## ZrGeO4 (I-4m2), at 2 GPa
PBE results
mean atomic volume: 12.7 Å3/atom
experiment: ZrGeO4 (I41/a) at ambient pressure: volume 10.41 Å³/atom (diffraction)

## hexagonal NbZnLi2O4 (P-6m2)
PBE results
ρ_calc: 4.329 g/cm³
mean nearest-neighbour distance: 1.959 Å
lattice constant a: 3.508 Å
c: 8.501 Å
mean Nb-site bond distance (CN = 5): 1.986 Å

## PbSi5N8 (R-3m)
MACE-MPA-0+D3(BJ) (machine-learned potential) results
C44: 151.5 GPa
ν_H: 0.209
longitudinal wave speed c_L in a polycrystal: 9.145 km s⁻¹
transverse sound velocity v_t of the polycrystalline aggregate: 5.546 km s⁻¹
Debye temperature from elastic constants: 863.9 K

## IrAl3 (R-3m), -1.6% uniaxial strain along [1-100]
r2SCAN results
mean atomic volume: 14.9 Å3/atom

## rhombohedral In3ScO6 (R32), ordered R32 structure with 50% unlike-atom pairs
SevenNet-l3i5+D3(BJ) (machine-learned potential) results
bulk elastic modulus: 162 GPa

## tetragonal AlScIn2O6 (P4/mmm)
r2SCAN results
computed band gap E_g: 0.00 eV

## tetragonal PdPtRu3Si5 (P4mm)
MACE-MPA-0 (machine-learned potential) results
remark: without LO-TO splitting
highest Γ-point phonon frequency: 400 cm^-1

## tetragonal Pt2CoSi6 (I4/mmm), [100]–[001] shear strain: +2.25%
PBE results
mean density of states in a window of roughly ±0.2 eV centred on E_F: 0.170 states/eV per atom
ΔE vs. the undeformed cell: 1.172 meV/atom
shear stress τ: 1.129 GPa

## Sc3AlN4 (Cmmm)
HSE06 results
computed minimum direct energy gap: 1.351 eV

## cubic CoMo2 (Fm-3m)
PET-OMat-S (machine-learned potential) results
softest optical mode frequency at q = 0 (negative if unstable): 153.6 cm^-1

## Ga4TeSe3 (P3m1)
PBE+D3(BJ) results
lattice constant a: 3.857 Å
c: 16.11 Å
ρ_calc: 5.145 g/cm³
mean nearest-neighbour distance: 2.492 Å
shortest Ga–neighbor distance in the first coordination shell: 2.444 Å
largest Ga–ligand distance in the first coordination shell: 2.621 Å

## orthorhombic Hf2MgO5 (Cmcm), (010) biaxial strain, ε = -1%
SevenNet-0 (machine-learned potential) results
ΔE vs. the undeformed cell: 2.086 meV/atom
average of the two in-plane principal stresses (tension taken as positive): -2.498 GPa